First-principles data

FeRu3Os2Al4 [P4/mmm, No. 123] by r2SCAN meta-GGA => compression modulus 239 GPa
barium indium niobate (Ba2InNbO6) [Fm-3m, No. 225] by r2SCAN meta-GGA => compression modulus 157 GPa
CaLaNi10 [P6/mmm, No. 191] by r2SCAN meta-GGA => compression modulus 144 GPa
ScNb3Fe3CoAl16 [P4mm, No. 99] by r2SCAN meta-GGA => compression modulus 126 GPa
KCaGd4YO5Cl6 [P3, No. 143] by r2SCAN meta-GGA => compression modulus 28 GPa
alpha-PbO2-type calcium chloride by r2SCAN meta-GGA => compression modulus 32 GPa
Fe(OH)3·H2O [R3, No. 146] by r²SCAN+U+rVV10 => compression modulus 49 GPa
MnFe2 [Fd-3m, No. 227] by r2SCAN meta-GGA => compression modulus 122 GPa
Sc2Pd3PtGa2 [Pn-3m, No. 224] by r2SCAN meta-GGA => compression modulus 148 GPa
RuWO4 [P21212, No. 18] by r²SCAN+U => compression modulus 247 GPa
NiRuTaTe2 [Pnma, No. 62] by r²SCAN+rVV10 => compression modulus 56 GPa
MnVO3 [Pnma] by r²SCAN+U => compression modulus 107 GPa
Mn3Fe3Si2B [P-62m] by r2SCAN meta-GGA => compression modulus 161 GPa
Sr2RhGa [R3m, No. 160] by r²SCAN+rVV10 => compression modulus 30 GPa
Ta2Mo2C3 [R-3m, No. 166] by r2SCAN meta-GGA => compression modulus 301 GPa
WN [Pnma] by r2SCAN meta-GGA => compression modulus 371 GPa; vs experiment: WN (P-6m2): bulk modulus 383 GPa
Mg3MoN4 [P-62m, No. 189] by r2SCAN meta-GGA => compression modulus 160 GPa
SrV3Sb4 [Fmmm, No. 69] by DFT (PBEsol) => compression modulus 72 GPa
Hf6MnBi2 [P-62m, No. 189] by r2SCAN meta-GGA => compression modulus 109 GPa
V2Mn2C [P4/nmm, No. 129] by r2SCAN meta-GGA => compression modulus 122 GPa
Ca3Hf2O7 [Cmc21, No. 36] by r2SCAN meta-GGA => compression modulus 150 GPa
Ni4CoGeO8 [F-43m, No. 216] by r²SCAN+U => compression modulus 203 GPa
TiGeO4 [P21/c, No. 14] by r2SCAN meta-GGA => compression modulus 244 GPa
Al2IrO6 [P42/mnm, No. 136] by r2SCAN meta-GGA => compression modulus 244 GPa
Al2SiO5 [C2/c] by r2SCAN meta-GGA => compression modulus 255 GPa; vs experiment: Al2SiO5 (phase not stated): bulk modulus 156 GPa
SiB2O5 [Pbam, No. 55] by r2SCAN meta-GGA => compression modulus 272 GPa
CaCuP4O12 [C2/c, No. 15] by r2SCAN meta-GGA => compression modulus 39 GPa
SbO(BF4) [P21, No. 4] by r²SCAN+rVV10 => compression modulus 11 GPa
Ta4Re3C4 [I4/mmm] by DFT (PBEsol) => compression modulus 349 GPa
Li2Al2CrO5 [C2/m, No. 12] by r²SCAN+U => compression modulus 140 GPa
Ti2TaB6 [P6/mmm, No. 191] by r2SCAN meta-GGA => compression modulus 281 GPa
Fe3Ni24Ge4Sb [Pm-3m, No. 221] by r2SCAN meta-GGA => compression modulus 200 GPa